DFT results

Compound & Space group & Case & measured & Method & Result \\
\hline
Ga2Al3P5 & I-4m2 & under an applied pressure of 3 GPa & - & DFT (PBE) & softest optical mode frequency at q = 0 (negative if unstable) 82.45 cm-1; average electronic part of the relative permittivity 8.943; long-wavelength refractive index n∞ averaged over polarisation directions 2.990 \\
La3Pb7 & Cmmm & - & - & PET-MAD-S 1.6 (machine-learned potential) & softest optical mode frequency at q = 0 (negative if unstable) 25.51 cm-1 \\
GaAl4P5 & Imm2 & - & - & DFT (PBEsol) & softest optical mode frequency at q = 0 (negative if unstable) 87.13 cm-1 \\
2H-silicon carbide & P63mc & (0001) in-plane biaxial strain of +1% & unstrained SiC (P63mc): electronic permittivity = 6.84 (along c, long-wavelength limit of Cauchy fit to measured indices) & DFT (PBE) & softest optical mode frequency at q = 0 (negative if unstable) 257.4 cm-1; average electronic part of the relative permittivity 7.121 \\
Ga2SeS & - & isolated sheet, strained +3% along both in-plane axes & - & PET-OMAD-S (machine-learned potential) & softest optical mode frequency at q = 0 (negative if unstable) 58.96 cm-1 \\
In5PAs2Sb2 & R3m & - & - & PET-MAD-S 1.6 (machine-learned potential) & softest optical mode frequency at q = 0 (negative if unstable) 28.52 cm-1 \\
TaWCrAsP2 & Cm & - & - & MACE-MPA-0 (machine-learned potential) & softest optical mode frequency at q = 0 (negative if unstable) 79.38 cm-1 \\
KS3Cl & R3m & - & - & DFT (PBEsol) & softest optical mode frequency at q = 0 (negative if unstable) -65.50 cm-1; average electronic part of the relative permittivity 4.172; long-wavelength refractive index n∞ averaged over polarisation directions 2.043 \\
ReAg & Cmmm & - & - & PET-OMat-S (machine-learned potential) & softest optical mode frequency at q = 0 (negative if unstable) -57.25 cm-1 \\
AgAl3 & P4/mmm & - & - & DFT (PBE) & softest optical mode frequency at q = 0 (negative if unstable) 67.72 cm-1 \\
CoNiC2 & Amm2 & - & - & MACE-MPA-0 (machine-learned potential) & softest optical mode frequency at q = 0 (negative if unstable) -81.49 cm-1 \\
SnGeBi4Se8 & C2/m & - & - & rVV10 & softest optical mode frequency at q = 0 (negative if unstable) -25.87 cm-1 \\
SnGeO4 & Cmmm & (010) in-plane biaxial strain of -3% & - & DFT (PBE) & softest optical mode frequency at q = 0 (negative if unstable) 45.09 cm-1 \\
Li2BaI4 & P-42m & - & - & DFT (PBEsol) & softest optical mode frequency at q = 0 (negative if unstable) 23.09 cm-1 \\
Sr2Ta2Ir4Ga & C2/m & - & - & PET-MAD-S 1.6 (machine-learned potential) & softest optical mode frequency at q = 0 (negative if unstable) 72.35 cm-1 \\
InGaAl2O6 & Cm & - & - & MACE-MPA-0 (machine-learned potential) & softest optical mode frequency at q = 0 (negative if unstable) 78.84 cm-1 \\